Calculations on Ga4O9Sr3 in No. 2 (gap: HSE06, wavelength: 589, thickness: 500) with an independent-particle absorption spectrum (r2SCAN, shifted to HSE06's gap) yield a calculated height of the onset of absorption above the band gap of 0.17 eV, a refractive index at 589 nm of 1.75 and a birefringence at 589 nm of 0.016.

With an independent-particle absorption spectrum (r2SCAN, shifted to HSE06's gap), we obtain for In2Se4Te in No. 87 a calculated height of the onset of absorption above the band gap of 0.16 eV, a birefringence at 589 nm of 1.074 and a refractive index at 589 nm of 3.71.

With an independent-particle absorption spectrum (r2SCAN, shifted to HSE06's gap), we obtain for NaNd5Se8 in No. 82 (remark: 4f levels left out) a calculated height of the onset of absorption above the band gap of 0.24 eV, a birefringence at 589 nm of 0.020 and a refractive index at 589 nm of 3.14.

Calculations on AlCsS2 in No. 15 with an independent-particle absorption spectrum (r2SCAN+rVV10, shifted to HSE06's gap) yield a calculated height of the onset of absorption above the band gap of 0.42 eV, a birefringence at 589 nm of 0.002 and a refractive index at 589 nm of 2.04.

Calculations on S2Si in No. 43 (gap: HSE06, wavelength: 589, thickness: 500) with an independent-particle absorption spectrum (r2SCAN, shifted to HSE06's gap) yield a calculated height of the onset of absorption above the band gap of 0.15 eV, a refractive index at 589 nm of 2.27 and a birefringence at 589 nm of 0.067.

Calculations on NaNbRb2S4 in No. 70 with an independent-particle absorption spectrum (r2SCAN+rVV10, shifted to HSE06's gap) yield a calculated height of the onset of absorption above the band gap of 0.20 eV, a birefringence at 589 nm of 0.034 and a refractive index at 589 nm of 2.10.

With an independent-particle absorption spectrum (r2SCAN, shifted to HSE06's gap), we obtain for Ba3MgTaNbO9 in P3m1 (gap: HSE06, wavelength: 589, thickness: 500) a calculated height of the onset of absorption above the band gap of 0.36 eV, a refractive index at 589 nm of 2.11 and a birefringence at 589 nm of 0.023.

Calculations on gamma-H2Mg with an independent-particle absorption spectrum (r2SCAN, shifted to HSE06's gap) yield a calculated height of the onset of absorption above the band gap of 0.75 eV, a birefringence at 589 nm of 0.019 and a refractive index at 589 nm of 1.92. In experiments on H2Mg (alpha, rutile type, P42/mnm), the refractive index is 1.95 (at 589.3 nm, in the basal plane, optical measurement).

Calculations on wurtzite InP in No. 186 with an independent-particle absorption spectrum (r2SCAN, shifted to HSE06's gap) yield a calculated height of the onset of absorption above the band gap of 0.08 eV, a birefringence at 589 nm of 0.077 and a refractive index at 589 nm of 3.30. In experiments on InP (phase not stated), the refractive index is 3.1 (300 K, infrared).

Calculations on CdCu2O4 in No. 88 with an independent-particle absorption spectrum (r2SCAN, shifted to HSE06's gap) yield a calculated height of the onset of absorption above the band gap of 0.31 eV, a birefringence at 589 nm of 0.889 and a refractive index at 589 nm of 3.50.

With an independent-particle absorption spectrum (r2SCAN, shifted to HSE06's gap), we obtain for Ag2BInS4 in No. 82 (gap: HSE06, wavelength: 248, thickness: 500) a calculated height of the onset of absorption above the band gap of 0.33 eV, a refractive index at 248 nm of 2.44 and a birefringence at 248 nm of 0.096.

With an independent-particle absorption spectrum (r2SCAN, shifted to HSE06's gap), we obtain for InAsSe in Pnma a calculated height of the onset of absorption above the band gap of 0.06 eV.